With PBE+D3(BJ), we obtain for HgGaO2 (P4mm) a cell volume per atom of 14.8 A^3/atom.

With LDA, we obtain for CaTiO2I2 (P4mm) (at 2 GPa) a cell volume per atom of 18.7 A^3/atom.

Calculations on Ag3Cu3Sn2 (Pm) with GGA-PBE yield a cell volume per atom of 17.1 A^3/atom.

Calculations on Zn2PbBi (Pm) with MACE-MPA-0 (machine-learned potential) (remark: doubtful) yield a cell volume per atom of 24.1 A^3/atom.

Calculations on InCa₃ (#225) (biaxial ε_∥ = -2%, (001) plane) with r²SCAN yield a cell volume per atom of 32.2 A^3/atom.

With GFN1-xTB (tight binding), we obtain for MoWSe₄ (#59) a cell volume per atom of 19.3 A^3/atom.

With GGA-PBEsol, we obtain for hcp Y (#194) (uniaxial [112̄0] strain of -0.75%) a cell volume per atom of 31.2 A^3/atom. Experiment gives unstrained Y (P63/mmc) a volume of 33.79 Å³/atom (diffraction).

With PET-OMat-S (machine-learned potential), we obtain for Ti3Ni3Al2 (Pm) (-2% uniaxial strain along [001]) a cell volume per atom of 13.7 A^3/atom.

With SevenNet-0 (machine-learned potential), we obtain for antiperovskite Ca3SnO (Pm-3m) a cell volume per atom of 22.7 A^3/atom. As measured, it has a volume of 22.59 Å³/atom (diffraction).

Calculations on NiCo₃Si₄ (#146) (biaxial ε_∥ = -1%, (112̄0) plane) with LDA yield a cell volume per atom of 10.3 A^3/atom.

Calculations on Ag2TaNbO6 (R-3) with GGA-PBEsol yield a cell volume per atom of 11.9 A^3/atom.

With GGA-PBEsol, we obtain for cubic TiSrO₃ (#221) (at a pressure of 6 GPa) a cell volume per atom of 11.5 A^3/atom. Experiment gives TiSrO3 (Pm-3m) at ambient pressure a volume of 11.91 Å³/atom (diffraction).

Calculations on Ti₄TaC₅ (#166) (biaxial ε_∥ = +1.5%, (0001) plane) with PET-MAD-S 1.6 (machine-learned potential) yield a cell volume per atom of 10.6 A^3/atom.

Calculations on GeSn₃O₈ (#12) with GGA-PBE yield a cell volume per atom of 11.9 A^3/atom.

Calculations on K₂Ge₂Cl₃Br₃ (#115) with PET-OMAD-S (machine-learned potential) yield a cell volume per atom of 29.7 A^3/atom.

With GGA-PBEsol, we obtain for Si₂C₃ (#74) (at a pressure of 6 GPa) a cell volume per atom of 9.0 A^3/atom.